r²SCAN+D3(BJ) run on TiTe₂ [Pa3̄] finished: bulk elastic modulus = 59 GPa [measured: TiTe2 (1T, CdI2-type trigonal, P-3m1): bulk modulus = 28.6 GPa (powder, high-pressure synchrotron XRD)]
GGA-PBEsol run on AlAuV₂ [I4/mmm] finished: bulk elastic modulus = 185 GPa